Computed values

With r2SCANh, we obtain for manganese metasilicate clinopyroxene a calculated minimum vertical gap between the valence and conduction bands of 3.77 eV. Experimentally, AgInSe2 (I-42d) has a band gap of 1.18 eV. With LC-ωPBE, we obtain for chalcopyrite silver indium selenide (using the r2SCAN-rVV10 relaxed structure) a calculated minimum vertical gap between the valence and conduction bands of 5.36 eV. Calculations on Ba3Gd2P4S16 (space group Pbcn) with PBE0 yield a calculated minimum vertical gap between the valence and conduction bands of 4.20 eV. When HgIn2Te4 (I-4) is measured, the band gap is 0.86 eV (defect chalcopyrite, 298 K, structure assignment uncertain). Calculations on defect chalcopyrite HgIn2Te4 (space group I-4, tetragonal) (using the r2SCAN-rVV10 relaxed structure) with DD-r2SCANH with spin-orbit coupling yield a calculated minimum vertical gap between the valence and conduction bands of 1.15 eV. With r2SCANh, we obtain for BaAg2SnS4 (space group I222) (on the r2SCAN structure) a calculated minimum vertical gap between the valence and conduction bands of 1.90 eV. Calculations on alpha-indium(I) chloride (space group P213, cubic) (using the r2SCAN-rVV10 relaxed structure) with LAK yield a calculated minimum vertical gap between the valence and conduction bands of 2.44 eV. With HSE06 with spin-orbit coupling, we obtain for monoclinic CsSbSe2 (space group P21/c, monoclinic) (using the r2SCAN-rVV10 relaxed structure) a calculated minimum vertical gap between the valence and conduction bands of 2.16 eV. In the lab, Cs2HgSe2 (Pbam) shows an optical gap of 3.0 eV (at an unstated temperature, by diffuse reflectance, on a powder). With CAM-B3LYP, we obtain for orthorhombic Cs2HgSe2 (space group Pbam, orthorhombic) (using the r2SCAN-rVV10 relaxed structure) a calculated minimum vertical gap between the valence and conduction bands of 5.54 eV. Calculations on Cu2O(SO4) (space group C2/m) with vdW-DF3-opt2 yield a calculated minimum vertical gap between the valence and conduction bands of 0.34 eV. With PBE+D3, we obtain for high-temperature monoclinic Bi2MoO6 (remark: D3 may have made this false) a calculated minimum vertical gap between the valence and conduction bands of 2.32 eV. In the lab, AgBiP2S6 (P-1) shows a band gap of 1.7 eV (powder, 295 K, diffuse reflectance). Calculations on triclinic AgBiP2S6 (space group P-1, triclinic) with HSE06+D3 yield a calculated minimum vertical gap between the valence and conduction bands of 2.17 eV. Experimentally, Bi2Te3 (R-3m) has a smallest direct gap of 0.18 eV. Calculations on rhombohedral bismuth telluride (space group R-3m, rhombohedral) (using the r2SCAN-rVV10 relaxed structure) with CAM-B3LYP yield a calculated minimum vertical gap between the valence and conduction bands of 2.87 eV. In the lab, Ga2O3 (C2/m) shows a smallest direct gap of 4.9 eV (β, ARPES). With r2SCAN+D4, we obtain for β-gallium oxide (space group C2/m, monoclinic) a calculated minimum vertical gap between the valence and conduction bands of 3.13 eV. With HSEsol, we obtain for monoclinic mercurous sulfate (space group P2/c, monoclinic) a calculated minimum vertical gap between the valence and conduction bands of 4.13 eV. Calculations on rock-salt europium selenide with r2SCAN0 yield a calculated minimum vertical gap between the valence and conduction bands of 2.66 eV. In the lab, ZnF2 (P42/mnm) shows a band gap of 7.0 eV. Calculations on rutile ZnF2 (space group P42/mnm) with LAK yield a calculated minimum vertical gap between the valence and conduction bands of 4.28 eV. Calculations on benitoite-type BaTiSi3O9 with HSEsol yield a calculated minimum vertical gap between the valence and conduction bands of 5.21 eV. Calculations on tetragonal iron trigallide (space group P42/mnm, tetragonal) (r²SCAN-relaxed geometry) with HISS yield a calculated minimum vertical gap between the valence and conduction bands of 1.63 eV. When ZnS (P63mc) is measured, the band gap is 3.91 eV (2H, 2 K, gap at Gamma). Calculations on wurtzite ZnS (space group P63mc) with r2SCAN0 yield a calculated minimum vertical gap between the valence and conduction bands of 4.45 eV. Experimentally, SrTiO3 (Pm-3m) has a smallest direct gap of 3.75 eV (cubic perovskite, Γ-Γ). Calculations on cubic strontium titanate with HSE06+D3 yield a calculated minimum vertical gap between the valence and conduction bands of 3.78 eV. Calculations on orthorhombic Ba4B11O20F (space group Cmc21, orthorhombic) with MS2 yield a calculated minimum vertical gap between the valence and conduction bands of 5.40 eV. When LaPO4 (P21/c) is measured, the optical gap is 8.0 eV (host exciton creation energy near 10 K). With G0W0 from r2SCAN, we obtain for monazite lanthanum phosphate (r²SCAN-relaxed geometry) a calculated minimum vertical gap between the valence and conduction bands of 9.20 eV. Experiment gives K3Cu3Th2S7 (Cmcm) an optical gap of 2.49 eV (at an unstated temperature, by optical spectroscopy). With BEEF-vdW, we obtain for orthorhombic K3Cu3Th2S7 (space group Cmcm, orthorhombic) a calculated minimum vertical gap between the valence and conduction bands of 1.60 eV. Calculations on cubic lithium sulfide with PBE0 yield a calculated minimum vertical gap between the valence and conduction bands of 6.08 eV.